Simulation summary

SCAN+rVV10 run on GaAl₃P₂As₂ (Pmm2, no. 25) finished: volume = 21.4 Å³/atom
DFT-LDA run on Sn2PbSi (I-42d) finished: volume = 30.0 Å³/atom
r2SCAN meta-GGA run on Cu₂GaAlO₄ (P3̄m1, no. 164) finished: volume = 10.4 Å³/atom
DFT-LDA run on YAu₂Ga₂ (I4/mmm, no. 139) finished: volume = 18.9 Å³/atom
DFT (PBEsol) run on GaAl₂N₃ (Imm2, no. 44) finished: volume = 10.8 Å³/atom
DFT (PBEsol) run on TiPd₂In (P4/mmm, no. 123) finished: volume = 16.4 Å³/atom
MACE-MPA-0 (machine-learned potential) run on CsAgC₂ (P4₂/mmc, no. 131) finished: volume = 30.0 Å³/atom
Stillinger-Weber (force field) run on Zn₈SeTe₇ (P3m1, no. 156), biaxially strained by -2% in the (101̄0) plane finished: volume = 27.1 Å³/atom
mBEEF run on hexagonal delafossite ScCuO₂, P = 2.5 GPa finished: volume = 12.8 Å³/atom; vs experiment: ScCuO2 (P63/mmc) at ambient pressure: volume 12.79 Å³/atom (250 K, diffraction)
DFT-LDA run on CaY₂Pt₃ (P4/mmm, no. 123) finished: volume = 20.0 Å³/atom
HSE06 hybrid DFT run on CaTeO₄ (P2/c, no. 13) finished: volume = 13.2 Å³/atom; vs experiment: CaTeO4 (Pna21): volume 16.87 Å³/atom (293 K, diffraction)
DFT-LDA run on MgCd₄S₃Te₂ (R3m, no. 160) finished: volume = 27.7 Å³/atom
r2SCAN meta-GGA run on VPtGe (P2₁/m, no. 11), biaxially strained by +3% in the (100) plane finished: volume = 14.8 Å³/atom
PET-OMAD-S (machine-learned potential) run on Cs₂Rb₂Br₃I (Cmmm, no. 65) finished: volume = 45.6 Å³/atom
HISS run on VCu₇ (Fm3̄m, no. 225) finished: volume = 12.7 Å³/atom
DFT (PBEsol) run on YPtAg (Cmcm, no. 63) finished: volume = 19.8 Å³/atom
HSE06 hybrid DFT run on KNaMg₂As₂ (P4mm, no. 99) finished: volume = 25.2 Å³/atom
r2SCAN meta-GGA run on Y₂Rh₃Ge (R3̄m, no. 166) finished: volume = 17.7 Å³/atom
GFN1-xTB (tight binding) run on Ru7Ir (Cmm2) finished: volume = 14.2 Å³/atom
SG4 run on YTaN₂O (Ima2, no. 46) finished: volume = 12.2 Å³/atom
mBEEF run on orthorhombic PtSi (Pnma, no. 62), +2% [001] uniaxial strain finished: volume = 14.7 Å³/atom; vs experiment: unstrained PtSi (Pnma): volume 14.79 Å³/atom (diffraction)
r2SCAN meta-GGA run on Ba₂ZrTiN₄ (P4mm, no. 99), biaxially strained by +1.2% in the (001) plane finished: volume = 17.3 Å³/atom
MACE-MPA-0 (machine-learned potential) run on SrZnOTe (P63mc), +0.75% biaxial strain in the (10-10) plane finished: volume = 24.3 Å³/atom
SOGGA11 run on Fr2YInI6 (Fm-3m) finished: volume = 65.3 Å³/atom
HSE06 hybrid DFT run on Cd₂AlNO₂ (Cmc2₁, no. 36) finished: volume = 13.9 Å³/atom
vdW-DF-cx run on antifluorite Sr₂Si, biaxially strained by +0.8% in the (001) plane finished: volume = 36.5 Å³/atom; vs experiment: unstrained Sr2Si (Pnma): volume 33.35 Å³/atom (diffraction)
DFT (PBEsol) run on In5N2PSb2 (Cm) finished: volume = 23.5 Å³/atom
SCAN run on carobbiite (KF) finished: volume = 18.6 Å³/atom; vs experiment: volume 19.11 Å³/atom (diffraction)
r2SCAN meta-GGA run on AuAg₄In (P2/m, no. 10) finished: volume = 18.0 Å³/atom
DFT (PBEsol) run on Cs₅H₃F₂ (C2/m, no. 12) finished: volume = 28.5 Å³/atom
PET-OMAD-S (machine-learned potential) run on AgCuGa₂Se₄ (I4̄, no. 82), P = 6 GPa finished: volume = 21.1 Å³/atom
DFT-LDA run on GaPGeS (P3m1) finished: volume = 20.8 Å³/atom